First-principles data

Compound	Space group	Functional	Formation energy [eV/atom]	expt.
CoP3	Im-3	BEEF-vdW	-0.44	formation enthalpy -65 kcal/mol (298 K)
corundum-type Ti2O3	R-3c	rVV10	-3.10	formation enthalpy -1521.9 kJ/mol
Eu3S4	I-43d	rVV10	-2.09	-
B2 RuAl	-	r2SCAN-L	-0.67	formation enthalpy -120 kJ/mol
stannite Cu2ZnSnSe4	-	r2SCAN+rVV10, corrected for spin-orbit coupling	-0.46	Cu2ZnSnSe4 (I-4): formation enthalpy -392 kJ/mol (calorimetry of direct synthesis from the elements)
FeB-type ThSi	-	SCAN	-0.67	formation enthalpy -128 kJ/mol (orthorhombic, 298 K)
Sc5Pb3	P63/mcm	MACE-MPA-0 (a learned potential that was trained on PBE), at its own relaxed structure and not DFT's	-0.47	formation enthalpy -490 kJ/mol (give or take 0.03, by direct synthesis calorimetry)
V2CAs	P63/mmc	BLYP	-0.42	-
FeB-type ZrSi	-	r2SCAN-L	-0.89	formation enthalpy -35 kcal/mol, or -0.759 eV/atom (B27 orthorhombic)
ZnTe	-	HSE06	-0.62	formation enthalpy -119.2 kJ/mol (experimental value from handbooks)
orthorhombic Ba2SiO4	-	SCAN	-3.29	formation enthalpy -2287.8 kJ/mol (298 K)
δ-YH2	-	SCAN	-0.81	formation enthalpy -221.8 kJ/mol (cubic, 298 K)
Heusler Co2TiSn	Fm-3m	BLYP	-0.23	formation enthalpy -154 kJ/mol (powder, 298 K, high-temperature direct synthesis calorimetry)
wakefieldite (YVO4)	-	r2SCAN0	-3.34	-
Cr2GaC	P63/mmc	B3LYP	0.04	-
CaZn2N2	P-3m1	vdW-DF3-opt2	-0.55	-
B11 TiAg	-	rVV10	-0.06	formation enthalpy -3.199 kJ/mol (powder, direct synthesis calorimetry)
delta-AuSn	P63/mmc	r2SCAN+rVV10, corrected for spin-orbit coupling	-0.14	formation enthalpy -30.5 kJ/mol (at 273 K, by metal solution calorimetry)
rock-salt CaSe	Fm-3m	optB86b-vdW	-2.12	formation enthalpy -368.4 kJ/mol, or -1.909 eV/atom
TeI4	I41/amd	PBE+D3	-0.09	TeI4 (phase not stated): formation enthalpy -42 kJ/mol (298 K, e.m.f. of galvanic cells)
Tl4Ta2S11	P-1	r2SCAN	-0.68	-
cubic Laves phase HfMo2	-	PBE0	-0.15	formation enthalpy -0.06633 eV/atom (powder, high-temperature direct synthesis calorimetry)
antifluorite K2Te	-	vdW-DF2	-1.17	-
PrB6	Pm-3m	PBEsol	-0.48	-